compound & space group & theory & V/N [Å3/atom] & measured \\
\hline
Rb$_3$BP$_2$ & C2/c, monoclinic & r2SCAN+rVV10 & 31.8 & volume 32.33 Å³/atom (diffraction) \\